First-principles data

C8H4N2S2 [P21/c], 6 GPa by r2SCAN+D4 → V/N 9.3 Å^3/atom; vs experiment: C8H4N2S2 (P21/c) at ambient pressure: volume 11.69 Å³/atom (153 K, diffraction)